Benchmark for K2Sn(OH)6 (R-3)

Volume: calculated: MACE-MPA-0 (machine-learned potential) 11.35 Å³/atom; HSE06 10.71 Å³/atom; PBE 10.99 Å³/atom; r2SCAN 10.42 Å³/atom; r²SCAN+rVV10 10.16 Å³/atom; LDA 9.538 Å³/atom | experiment: 10.55 Å³/atom (diffraction)
Lattice constant c: calculated: HSE06 12.24 Å; PBE 12.06 Å | experiment: 12.803 Å (Na2Sn(OH)6 type); 12.78 Å (Na2Sn(OH)6 type); 12.813 Å (single crystal, single-crystal X-ray diffraction)
Lattice constant a: calculated: r2SCAN 6.56 Å; PBE 6.879 Å; HSE06 6.746 Å | experiment: 6.53 Å (J1_2 type); 6.537 Å (Na2Sn(OH)6 type); 6.541 Å (single crystal, single-crystal X-ray diffraction); 6.54 Å (Na2Sn(OH)6 type)
Density: calculated: PBE 2.99 g/cm³; r2SCAN 3.18 g/cm³; HSE06 3.09 g/cm³; r²SCAN+rVV10 3.26 g/cm³ | experiment: 3.2 g/cm³ (trigonal); 3.197 g/cm³ (298 K); 3.3 g/cm³ (given as specific gravity)